First-principles data

crystal, symmetry, system, experiment, method, remark, result
HfZr3N, Pm-3m, -, -, r²SCAN, -, density 8.214 g/cm³; mean distance to the nearest neighbour 2.464 Å; lattice constant a 4.551 Å; mean distance from the N site to its 6 nearest neighbours 2.275 Å
silver tetracyanoborate, P4̄3m, -1% axial strain in the [001] direction, "unstrained AgBC4N4 (cubic, P-43m): density 1.964 g/cm³ (X-ray density)", r²SCAN, -, density 1.953 g/cm³; mean distance to the nearest neighbour 1.303 Å; shortest distance from C to its first shell of neighbours 1.151 Å; longest distance from C to its first shell of neighbours 1.151 Å; mean transverse strain 0.482 %
BiCaFeHfO₆, R3, -, -, HSE06, not the ground state, density 7.218 g/cm³; mean distance to the nearest neighbour 2.073 Å; lattice constant a 5.491 Å; lattice constant c 15.31 Å; mean distance from Bi to its 6 nearest neighbours 2.386 Å; mean distance from Fe to its 6 nearest neighbours 2.073 Å
L10 MnNi, P4/mmm, -, "a = 2.6, c = 3.55 Å (L1_0, small primitive tetragonal cell)", r²SCAN, -, density 7.877 g/cm³; mean distance to the nearest neighbour 2.543 Å; lattice constant a 2.626 Å; lattice constant c 3.474 Å; mean distance from the Ni site to its 12 nearest neighbours 2.570 Å
Ga3AlN4, R3m, -, -, r²SCAN, -, density 5.446 g/cm³; mean distance to the nearest neighbour 1.923 Å; lattice constant a 3.158 Å; lattice constant c 30.95 Å; mean distance from the N site to its 4 nearest neighbours 1.934 Å
CdHg₆Se₅Te₂, R3m, -, -, r²SCAN, -, density 7.489 g/cm³; mean distance to the nearest neighbour 2.704 Å; lattice constant a 4.451 Å; lattice constant c 76.23 Å; mean distance from the Cd site to its 4 nearest neighbours 2.754 Å
GaNiPdSc, F4̄3m, -, -, r²SCAN, -, density 7.851 g/cm³; mean distance to the nearest neighbour 2.679 Å; lattice constant a 6.186 Å; mean distance from the Sc site to its 8 nearest neighbours 2.679 Å
B₂Nb₄PSn, P6̄m2, -, -, r²SCAN, -, density 7.361 g/cm³; mean distance to the nearest neighbour 2.393 Å; lattice constant a 3.322 Å; lattice constant c 12.81 Å; mean distance from the P site to its 6 nearest neighbours 2.557 Å
Al₃Ga₂In₂Sb₇, R3m, -, -, r²SCAN, -, density 5.002 g/cm³; mean distance to the nearest neighbour 2.686 Å; lattice constant a 4.435 Å; lattice constant c 76.16 Å; mean distance from the Sb site to its 4 nearest neighbours 2.718 Å
GaN₅Sc₄, I4/m, -, -, HSE06, -, density 4.840 g/cm³; mean distance to the nearest neighbour 2.202 Å; lattice constant a 7.012 Å; lattice constant c 4.460 Å; mean distance from the Ga site to its 6 nearest neighbours 2.209 Å
Fr₂O₄PdPt, Amm2, -, -, r²SCAN, -, density 6.563 g/cm³; mean distance to the nearest neighbour 2.236 Å; lattice constant a 5.996 Å; lattice constant b 5.493 Å; lattice constant c 12.47 Å; mean distance from Pt to its 4 nearest neighbours 1.960 Å
Au₃In₄, R3̄m, -, -, r²SCAN, -, density 10.93 g/cm³; mean distance to the nearest neighbour 2.814 Å; lattice constant a 4.516 Å; lattice constant c 27.11 Å; mean distance from the Au site to its first shell of neighbours 3.227 Å
BaBrPSr, R3m, -, -, r²SCAN, -, density 4.010 g/cm³; mean distance to the nearest neighbour 3.138 Å; lattice constant a 4.504 Å; lattice constant c 23.74 Å; mean distance from the P site to its 6 nearest neighbours 3.078 Å
SSiTe, I2₁2₁2₁, -, -, r²SCAN, -, density 3.625 g/cm³; mean distance to the nearest neighbour 2.276 Å; lattice constant a 5.751 Å; lattice constant b 6.335 Å; lattice constant c 9.443 Å; mean distance from S to its 2 nearest neighbours 2.161 Å
AgPSr, P6₃/mmc, -, "a = 4.409, c = 8.23 Å (diffraction)", HSE06, -, density 5.346 g/cm³; mean distance to the nearest neighbour 2.797 Å; lattice constant a 4.417 Å; lattice constant c 8.327 Å; mean distance from the Sr site to its 12 nearest neighbours 3.292 Å
Al₄AsS₃, I4/mmm, -, -, r²SCAN, -, density 3.345 g/cm³; mean distance to the nearest neighbour 2.584 Å; lattice constant a 5.177 Å; lattice constant c 10.34 Å; mean distance from Al to its 6 nearest neighbours 2.587 Å
HgSeTeZn, Cm, -, -, r²SCAN, -, density 6.840 g/cm³; mean distance to the nearest neighbour 2.573 Å; lattice constant a 14.37 Å; lattice constant b 4.307 Å; lattice constant c 7.532 Å; β of the conventional cell 100.3 °
AsSSc₂, P6₃/mmc, -, -, r²SCAN, -, density 4.212 g/cm³; mean distance to the nearest neighbour 2.672 Å; lattice constant a 3.758 Å; lattice constant c 12.70 Å; mean distance from the S site to its 6 nearest neighbours 2.720 Å
Cd₅PbS₆, R3, -, -, HSE06, -, density 4.947 g/cm³; mean distance to the nearest neighbour 2.560 Å; lattice constant a 7.422 Å; lattice constant c 20.30 Å; mean distance from the S site to its 4 nearest neighbours 2.603 Å
AuIn, C2/m, -, -, PBEsol, -, density 11.91 g/cm³; mean distance to the nearest neighbour 2.817 Å; lattice constant a 6.183 Å; lattice constant b 3.777 Å; lattice constant c 4.205 Å; β of the conventional cell 117.7 °
VNi2Zn, P4/mmm, -, -, r²SCAN, -, density 8.379 g/cm³; mean distance to the nearest neighbour 2.525 Å; lattice constant a 2.562 Å; lattice constant c 7.054 Å; mean distance from the Ni site to its 14 nearest neighbours 2.681 Å
Al₂As₃In₂P, R3m, -, -, r²SCAN, -, density 4.490 g/cm³; mean distance to the nearest neighbour 2.487 Å; lattice constant a 4.125 Å; lattice constant c 40.62 Å; mean distance from the As site to its 4 nearest neighbours 2.559 Å
AgAlCOCl4, P-1, -, -, r2SCAN+D3(BJ), -, density 2.632 g/cm³; mean distance to the nearest neighbour 1.879 Å; lattice constant a 6.955 Å; lattice constant b 7.039 Å; lattice constant c 8.500 Å; mean distance from Ag to its nearest neighbour 2.072 Å
CuNi4Al5, P4/mmm, -, -, r²SCAN, -, density 6.017 g/cm³; mean distance to the nearest neighbour 2.480 Å; lattice constant a 2.889 Å; lattice constant c 14.32 Å; mean distance from the Cu site to its 8 nearest neighbours 2.559 Å